Simulation summary

Within r²SCAN+SOC, tetragonal yttrium disilicide (under biaxial strain of -1.5% in the (110) plane) is found to have a calculated band gap of 0.00 eV. Experiment gives unstrained YSi2 (phase not stated) a band gap of 0 eV (metallic, no gap).
Tl3NbO4 [Imm2, orthorhombic] (P = 6 GPa) was studied in GAM, where its calculated band gap equals 2.00 eV.
strontium aluminate (SrAl2O4) [Ama2, orthorhombic] was studied in HSE06, where its calculated band gap equals 5.57 eV. Measurements on SrAl2O4 (P21) find an optical gap of 6.5 eV (onset of fundamental absorption in VUV spectra).
YScIn2N4 [P2/m, monoclinic] (under biaxial strain of +2.4% in the (001) plane, other dimensions fixed) was studied in r²SCAN0, where its calculated band gap equals 3.41 eV.
TlLiMg3O4 [Cm] was studied in HISS, where its calculated band gap equals 4.49 eV.
NaAg2TlCl6 [R3, rhombohedral] was studied in GW (G0W0 from r²SCAN), where its calculated band gap equals 2.50 eV.
NiAs-type titanium monosulfide (under biaxial strain of -1.6% in the (10-10) plane) was studied in r²SCAN, where its calculated band gap equals 0.00 eV.
Ti5Mo4Al [P4/mmm, tetragonal] was studied in HSE06, where its calculated band gap equals 0.00 eV.